{"formula": "Co1 Ir2 Zn1", "sg": "P4mm", "case": "(110)-oriented surface, 7.6 Å film", "xc": "HSEsol", "calculated electronic band gap [eV]": 0.00}
{"formula": "ZnHgAs4", "sg": "F222", "xc": "DFT-HSE06", "remark": "doubtful", "calculated electronic band gap [eV]": 0.32}
{"formula": "Rh2 W1", "sg": "I41/amd", "case": "(001)-oriented surface, 17.2 Å film", "xc": "DFT-HSE06", "calculated electronic band gap [eV]": 0.00}
{"formula": "Cu2 Hg1 Sn1 Te4", "sg": "Fmm2", "xc": "HSEsol", "calculated electronic band gap [eV]": 0.30}
{"formula": "Ni5AsTeSe", "sg": "Cmcm", "xc": "rev-vdW-DF2", "calculated electronic band gap [eV]": 0.00}
{"formula": "Ni1 Ru1 Sb2 Ti2", "sg": "I-42d", "case": "(110)-oriented surface, 6.3 Å film", "xc": "HISS", "calculated electronic band gap [eV]": 0.70}
{"formula": "ordered In0.4Al0.6P0.8Sb0.2", "sg": "R3m", "case": "(11-20)-oriented surface, 6.1 Å film", "xc": "DFT-HSE06", "calculated electronic band gap [eV]": 0.84}
{"formula": "S4 Sn1 Te1", "sg": "C2/m", "case": "2D sheet, 3 layers", "xc": "r²SCAN+D3(BJ)-ATM+SOC", "calculated electronic band gap [eV]": 0.87}
{"formula": "Ca2 Si1 Te4", "sg": "Cmmm", "xc": "DFT-HSE06", "calculated electronic band gap [eV]": 0.00}
{"formula": "BiNbO4", "sg": "Cmc21", "case": "(110) surface, 7.6 Å film", "xc": "HLE17", "calculated electronic band gap [eV]": 2.78, "observed": "bulk BiNbO4 (Pnna): band gap = 3.08 eV (powder, diffuse reflectance)"}
{"formula": "Br1 Na1 O2", "sg": "P21/c", "xc": "DFT-HSE06", "calculated electronic band gap [eV]": 3.76}
{"formula": "NbRhNi", "sg": "Amm2", "case": "(010) surface, 5.4 Å film", "xc": "DFT-r2SCAN", "calculated electronic band gap [eV]": 0.00}
{"formula": "Sn4Cd2Te5S", "sg": "Cmmm", "xc": "DFT-HSE06", "calculated electronic band gap [eV]": 0.00}
{"formula": "N1 Rh1 Zr3", "case": "slab model of the (110) surface, about 9 Å thick (on the ordered crystal's own axes)", "xc": "DFT-PBEsol", "calculated electronic band gap [eV]": 0.00}
{"formula": "PtPd4Cu4", "sg": "I4/mmm", "case": "(110) surface, 11.4 Å film", "xc": "optPBE-vdW", "calculated electronic band gap [eV]": 0.00}
{"formula": "Ta2Rh2In", "sg": "I4/mmm", "case": "(001) surface, 8.4 Å film", "xc": "PBEsol+DMFT", "calculated electronic band gap [eV]": 0.00}
{"formula": "Co3 Fe1 Mo1", "sg": "P1", "xc": "PBEsol+DMFT", "calculated electronic band gap [eV]": 0.00}
{"formula": "Ag3 Au2 Zn6", "case": "slab model of the (001) surface, about 10 Å thick (on the ordered crystal's own axes)", "xc": "HISS", "calculated electronic band gap [eV]": 0.00}
{"formula": "AlB2-type MgB2", "case": "(10-11)-oriented surface, 6.3 Å film", "xc": "r²SCAN+rVV10", "calculated electronic band gap [eV]": 0.00, "observed": "bulk MgB2 (P6/mmm): band gap = 0 eV (a metal, no gap)"}
{"formula": "Ag1 Au1 Li1 O4 P1", "sg": "I-4", "xc": "DFT-HSE06", "calculated electronic band gap [eV]": 1.74}
{"formula": "S2 Sc2 Te1", "sg": "Immm", "case": "(010)-oriented surface, 5.1 Å film", "xc": "HISS", "calculated electronic band gap [eV]": 3.09}
{"formula": "Au8 Sb1", "case": "slab model of the (110) surface, about 13 Å thick, with Pd for the outermost Au", "xc": "DFT-r2SCAN", "calculated electronic band gap [eV]": 0.00}
{"formula": "Tl2Cu2ZrS4", "sg": "C2/m", "xc": "DFT-HSE06", "calculated electronic band gap [eV]": 1.20}
{"formula": "Pt3Sn2", "sg": "Pnma", "case": "(110) surface, 8.9 Å film", "xc": "DFT-r2SCAN", "calculated electronic band gap [eV]": 0.00}
{"formula": "HCdOF", "case": "(010) film, about 11 Å thick (on the ordered crystal's own axes), with Br for the outermost F", "xc": "DFT-HSE06", "calculated electronic band gap [eV]": 2.47}
{"formula": "Cu2 Ni1 Si1", "sg": "I-4m2", "case": "(100)-oriented surface, 9.0 Å film", "xc": "r²SCAN+rVV10", "calculated electronic band gap [eV]": 0.00}
{"formula": "ordered Cs0.875Na0.125Te", "sg": "Cm", "xc": "DFT-HSE06", "calculated electronic band gap [eV]": 1.76}
{"formula": "Mo2 N3", "sg": "Cm", "xc": "DFT-r2SCAN", "calculated electronic band gap [eV]": 0.00}
{"formula": "Hf1 O4 W1", "sg": "I41md", "case": "(110)-oriented surface, 7.2 Å film", "xc": "WC", "remark": "doubtful: the gap is so narrow that the bands may be crossed or inverted", "calculated electronic band gap [eV]": 0.14}
{"formula": "Ge4 Ni1 Pt5", "sg": "Amm2", "case": "(010)-oriented surface, 6.9 Å film", "xc": "HISS", "calculated electronic band gap [eV]": 0.00}
{"formula": "Al4 Pd3 Pt9", "sg": "Amm2", "xc": "DFT-PBEsol", "calculated electronic band gap [eV]": 0.00}
{"formula": "Co4 Hf5 Zn1", "sg": "P4/mmm", "case": "(110)-oriented surface, 4.4 Å film", "xc": "DFT-HSE06", "calculated electronic band gap [eV]": 0.00}